DFT results

## Rb2SiCl6 [Fm-3m]
r2SCAN results
remark: without LO-TO splitting
highest zone-center phonon: 405 cm⁻¹

## BN [P-6m2], -3% uniaxial strain along [1-100]
rVV10 results
remark: without LO-TO splitting
highest zone-center phonon: 1415 cm⁻¹
experimental value: unstrained BN (hexagonal, AA' stacking, P63/mmc): highest zone-centre phonon = 1367 cm⁻¹ (infrared spectroscopy)